Computed values

- paraelectric LN, at 10 GPa: DFT-PBEsol cell volume per atom 10.0 A^3/atom; vs experimental value: LiNbO3 (R-3c) at ambient pressure: volume 10.29 Å³/atom (diffraction)
- rhombohedral MgCdSSe (No. 160): DFT (LDA) cell volume per atom 24.6 A^3/atom